AM05 predicts that cubic In$_{7}$Mg (No. 225) (remark: doubtful) has a density of states within about 0.4 eV of the Fermi level of 0.516 states/eV per atom.
HSE12 predicts that TlFeO₃ (#148) (remark: not the ground state) has a net moment of 0.61 μB/atom.
EAM (force field) predicts that orthorhombic Mo$_{3}$W$_{2}$Ta$_{3}$(100) surface (No. 71) (4.8 Å thick layer) has a surface energy of 2.62 J/m2.
optB88-vdW gives Ag2ZnSiS4 (Pmn21) a hole mass (harmonic mean over directions) of 0.998 m_e.
optB88-vdW gives rhombohedral AuCsF$_{6}$(11$\bar{2}$0) surface (No. 148) (11.9 Å thick layer) an ionization energy of 8.90 eV.
optB86b-vdW gives $\mathrm{Al_{Si}}$ in tetragonal AgPt$_{5}$Si (No. 123) (1 out of 4) (remark: doubtful: it includes the strain energy of another functional's geometry) a substitution energy of 0.19 eV.
DFT-LDA predicts that $\mathrm{Au_{Pb}}$ (next to 4 S and 2 Se) in tetragonal Pb$_{2}$SSe (No. 99) (with 12.5% gold) has a calculated widest gap near the Fermi level of 0.228 eV and a calculated gap between filled and empty levels of 0.000 eV. When undoped PbS0.5Se0.5 (alloy, Fm-3m) is measured, the band gap is 0.33 eV (300 K).
OFR2 gives monoclinic Y$_{2}$C$_{3}$N$_{6}$ (No. 12) an energy of formation of -0.91 eV/atom.
hybrid DFT (HSE06) predicts that $\mathrm{Cd_{Mg}}$ (12-fold site) in hexagonal In$_{2}$ZnMg$_{6}$ (No. 189) (1 out of 18) (remark: doubtful: it includes the strain energy of another functional's geometry) has a substitution energy of 0.07 eV.
DFT (r2SCAN) predicts that orthorhombic WTiGe$_{4}$ (No. 22) has a lattice constant a of 4.884 Å, a lattice constant b of 8.713 Å, a lattice constant c of 8.734 Å, a density of 9.332 g/cm³, a mean distance to the nearest neighbour of 2.582 Å and a shortest distance between two atoms of 2.560 Å.
DFT (PBEsol) gives the (10-10) surface of Pt3Bi4Te2 (P31m) (18.3 Å film) a calculated band gap of 0.00 eV.
PET-MAD-S 1.6 (machine-learned potential) predicts that tetragonal ZnBeSi$_{2}$As$_{4}$ (No. 82) has an elastic constant C44 of 66.27 GPa, a highest zone-centre vibration of the computed cell of 517.0 cm⁻¹, a Poisson's ratio (Hill average) of 0.216, a longitudinal speed of sound in a polycrystal of 5.677 km/s, a transverse speed of sound in a polycrystal of 3.417 km/s and an elastic Debye temperature of 412.9 K.
DFT (PBEsol) predicts that a film with its surfaces parallel to the (001) planes of Ir$_{4}$In$_{2}$CaGe$_{4}$ (~13 Å thick, indexed on the ordered crystal's axes) has a calculated band gap of 0.00 eV.
rVV10 predicts that monoclinic ZrSn$_{2}$F$_{8}$ (No. 12) has a hole mass (harmonic mean over directions) of 1.045 m_e.
DFT (PBEsol) predicts that neutral $\mathrm{Au_{Pt}}$ in tetragonal AuPt$_{2}$Sc$_{3}$ (No. 123) (24-site supercell) has a density of states within about 0.4 eV of the Fermi level of 0.687 states/eV per atom.
hybrid DFT (HSE06) gives tetragonal Au$_{2}$Ti(101) surface (No. 139) (6.3 Å thick layer) (remark: doubtful: it includes the strain energy of another functional's geometry) a surface energy of 1.84 J/m2.